Computed values

TaZrSi₄ (Cm, #8) by rev-vdW-DF2 (remark: doubtful: it includes the strain energy of another functional's geometry) -> ΔH_f -0.1 eV atom⁻¹
Ba₂Zn₂PSbF₂ (P4mm, #99) by HSE -> theoretical direct band gap 0.592 eV, directionally averaged hole effective mass (harmonic mean) 0.345 mₑ
In4As2NP (Cm) by r²SCAN -> distance from arsenic to the closest atom in its first coordination shell 2.559 Å, d_max from As to its first coordination shell 2.689 Å
SiGe (P3m1, #156), under 1.5 GPa pressure by r²SCAN -> theoretical direct band gap 1.088 eV
CrWPt10 (I4/mmm) by MACE-MPA-0 (machine-learned potential) -> polycrystalline shear modulus in the Voigt-Reuss-Hill approximation 69.46 GPa, Young's modulus (Voigt–Reuss–Hill average) 191.0 GPa, maximum zone-centre phonon frequency ω_max of the modelled cell 228.9 cm^-1, mixing energy relative to CrPt₅ and WPt₅ in the P4/mmm structure 2.638 meV/atom, Poisson's ratio (Voigt–Reuss–Hill average) 0.375, longitudinal sound velocity v_l (polycrystalline) 4.203 km/s
ZrTiNbAu (P4mm) by GGA-PBEsol -> single-crystal elastic constant C33 187.7 GPa, single-crystal elastic constant C44 63.07 GPa, Poisson's ratio (Voigt–Reuss–Hill average) 0.364, longitudinal sound velocity v_l (polycrystalline) 4.536 km/s, shear sound speed (polycrystalline) 2.096 km/s, Debye temperature (elastic) 268.4 K
InAlPAs (P3m1, #156), under 3 GPa pressure by r²SCAN -> wavenumber of the lowest-lying optical phonon at the Brillouin zone centre (negative if imaginary) 60.87 cm^-1, average lattice thermal conductivity at room temperature 36.56 W m-1 K-1, κ_L perpendicular to c at room temperature 38.37 W m-1 K-1, κ_L along the c axis at room temperature 32.93 W m-1 K-1, orientation-averaged phonon thermal conductivity at room temperature for isotopically pure material 36.66 W m-1 K-1
Al2SeS (Cm) by HSE06+D3(BJ) -> electron band mass 0.46 mₑ
AgAl₂S₃I (Cm, #8) by LDA -> electron band mass 0.23 mₑ
HfZrMoAu (F4̄3m, #216) by BEEF-vdW -> ΔH_f -0.2 eV atom⁻¹
Cu₃AsS₄ (I4̄2m, #121) by MACE-MPA-0 (machine-learned potential) -> ΔH_f -0.2 eV atom⁻¹; vs measured: Cu3AsS4 (Pmn21): formation enthalpy -172.2 kJ/mol (powder, 298 K, EMF)
Ba₃Ti₂SnO₉ (P3̄m1, #164) by rigid-ion Morse (force field) -> single-crystal elastic constant C44 77.78 GPa, Poisson's ratio (Voigt–Reuss–Hill average) 0.267, longitudinal sound velocity v_l (polycrystalline) 6.553 km/s, shear sound speed (polycrystalline) 3.698 km/s, Debye temperature (elastic) 518.0 K
Rb₂Mg₂PBi (P4mm, #99) by GGA-PBEsol -> single-crystal elastic constant C13 12.41 GPa, single-crystal elastic constant C33 31.00 GPa, single-crystal elastic constant C44 10.91 GPa, Poisson's ratio (Voigt–Reuss–Hill average) 0.221, longitudinal sound velocity v_l (polycrystalline) 3.221 km/s, shear sound speed (polycrystalline) 1.927 km/s
Cd₂Si₂PSbAs₂ (C2, #5) by HSE (remark: without LO-TO splitting) -> top zone-centre optical mode 459 cm^-1
PdAuZn (I4mm), +2.25% biaxial strain in the (001) plane by GGA-PBEsol -> electronic DOS in a window of about ±0.2 eV centered on the Fermi energy 0.324 states/eV per atom, avg. Fermi velocity v_F 8.221 10⁵ m/s, strain-induced change in total energy 1.528 meV/atom, mean in-plane stress σ_∥ (positive = tensile) 0.215 GPa
Ta5W (P4/mmm) by HSEsol (remark: without LO-TO splitting) -> top zone-centre optical mode 180 cm^-1
ScGe₂ (Cmcm, #63), +2% (001) biaxial strain, out-of-plane dimension fixed by r²SCAN -> wavenumber of the lowest-lying optical phonon at the Brillouin zone centre (negative if imaginary) 79.28 cm^-1
Ge₃Si₄ (R3̄m, #166) by r²SCAN -> wavenumber of the lowest-lying optical phonon at the Brillouin zone centre (negative if imaginary) 49.86 cm^-1, average lattice thermal conductivity at room temperature 76.21 W m-1 K-1, κ_L perpendicular to c at room temperature 84.11 W m-1 K-1, κ_L along the c axis at room temperature 60.41 W m-1 K-1, orientation-averaged phonon thermal conductivity at room temperature for isotopically pure material 89.10 W m-1 K-1
AuCrO₂ (P6₃/mmc, #194) by LDA+U (remark: not the ground state) -> total magnetic moment per atom 0.8 μB per atom
BaZnAgSnGe (Imm2, #44) by r²SCAN (remark: doubtful: the cell is unstable against strain in DFT) -> polycrystalline shear modulus in the Voigt-Reuss-Hill approximation 25.86 GPa, Young's modulus (Voigt–Reuss–Hill average) 67.20 GPa, Poisson's ratio (Voigt–Reuss–Hill average) 0.300, longitudinal sound velocity v_l (polycrystalline) 3.635 km/s, shear sound speed (polycrystalline) 1.944 km/s, Debye temperature (elastic) 223.0 K
BaAgIn₂Ge (Imm2, #44) by PET-OMat-S (machine-learned potential) -> bulk modulus 40 GPa
CsRbLi₂S₂ (P4mm, #99) by GGA-PBEsol -> static relative permittivity 9
Ta₂CrMn₂Fe (C2/m, #12) by r²SCAN+rVV10 (remark: doubtful: it includes the strain energy of another functional's geometry) -> ΔH_f -0.1 eV atom⁻¹
Mo3S2SeTe3 (Cm), at 2 GPa by rVV10 -> theoretical direct band gap 0.937 eV
MgAlGaSnAs₄ (I4̄, #82), under 2 GPa pressure by HSE (remark: without LO-TO splitting) -> top zone-centre optical mode 350 cm^-1
SnGeS4 (P-42c) by GGA-PBEsol -> wavenumber of the lowest-lying optical phonon at the Brillouin zone centre (negative if imaginary) 70.68 cm^-1
In₆P₅Sb (C222, #21) by r²SCAN -> directionally averaged hole effective mass (harmonic mean) 0.140 mₑ
Ba₄MgCd (P4/mmm, #123) by HISS (remark: without LO-TO splitting) -> top zone-centre optical mode 158 cm^-1
HfZr2TiO8 (P-42m) by PBEsol+DMFT -> long-time d-shell moment in the paramagnet (maximum over sites) 0.000 μB, largest instantaneous d-electron local moment 1.179 μB
K₂Tl₂Se₃S (Fmm2, #42) by HSE -> theoretical bandgap 2.0 eV
Pt₂Au₃ (R3̄m, #166) by HSE -> volume per atom 16 A^3/atom
LiYNiSi (F4̄3m, #216), at the lattice parameters of LiYPdSi by AM05 -> highest spin moment of any atom 0.000 μB